SevenNet-l3i5 (machine-learned potential) gives Cu2Sb-type manganese aluminum germanide an atomic volume of 14.9 Å3/atom. In the lab, MnAlGe (P4/nmm) shows a volume of 15.15 Å³/atom (diffraction). MACE-MPA-0 (machine-learned potential) predicts that TiRuCN (Pmm2) (remark: doubtful: the cell is unstable against strain in DFT) has a compression modulus of 243 GPa. PBE0 gives rock-salt cadmium sulphide (Fm-3m) (+1% [111] uniaxial strain, lateral dimensions fixed) a calculated smallest direct gap of 3.104 eV. When unstrained CdS (hexagonal, P63mc) is measured, the band gap is 2.42 eV. TM predicts that Cs2NaInBr3Cl3 (Fmm2) has a calculated band gap of 2.65 eV. r²SCAN gives SrLaNS (R3m) a ρ of 5.024 g/cm^3, an average nearest-neighbour interatomic distance of 2.720 Å, a cell length a of 3.938 Å, a c-axis length of 20.13 Å and an avg. NN distance at the Sr site (6 neighbors) of 2.898 Å. PBEsol gives MoNi2Ru (P4/mmm) an atomic volume of 12.3 Å3/atom. r²SCAN gives RhSi2 (I4/mcm) a density of states N(E) averaged over approximately E_F ± 0.4 eV of 0.293 states/eV per atom and a highest Γ-point phonon frequency of the simulation cell of 438.8 cm^-1. r²SCAN gives Ti3Ru4Al (R-3m) a cell length a of 4.312 Å, a c-axis length of 21.04 Å, a ρ of 8.454 g/cm^3 and an average nearest-neighbour interatomic distance of 2.608 Å. HSE12s predicts that ZrCuIn (P63mc) (on the lattice of ZrAuIn) has a calculated band gap of 0.00 eV. BEEF-vdW predicts that NiCo4 (I4/m) has an atomic volume of 11.0 Å3/atom. rVV10 predicts that HfSn2S6 (R-3) has an atomic volume of 23.6 Å3/atom. TASK gives MgAs2 (I4122) (at the lattice parameters of CdAs2) a calculated band gap of 1.72 eV. PBEsol gives thorium nitride fluoride (ThNF) (R-3m) an atomic volume of 15.3 Å3/atom. HSE06 predicts that Cd3HgTe4 (P3m1) has a calculated band gap of 0.96 eV. In experiments on Cd0.75Hg0.25Te (alloy, F-43m), the optical gap is 1.03 eV (film, electrodeposited, annealed at 300 C, optical absorption). PBEsol gives TiNbCN (R-3m) an atomic volume of 10.2 Å3/atom. r²SCAN+D3(BJ)-ATM gives fluorite-type SnO2 (Fm-3m) an atomic volume of 10.8 Å3/atom. In experiments on SnO2 (P42/mnm), the volume is 11.97 Å³/atom (diffraction).